First-principles data

ZrSnO4 (#65) / r2SCAN / volume: 12 Å³/atom
galena (PbS) (Fm-3m) / r2SCAN / volume: 27 Å³/atom [observed: volume = 26.06 Å³/atom (250 K, diffraction)]
Cu4ZnSn (#216) / r2SCAN / volume: 14 Å³/atom
Fe2RuTe3Se3 (#19) / r2SCAN+rVV10 / volume: 19 Å³/atom
Sc2(CN2)3 (R-3c) / HSE06 / volume: 14 Å³/atom
K4Ca4Mn8Sn3Sb5 (#99) / r2SCAN / volume: 27 Å³/atom
La2Nb3O9 (#74) / PBEsol / volume: 14 Å³/atom
Bi2NiO6 (#60) / r2SCAN+U / volume: 12 Å³/atom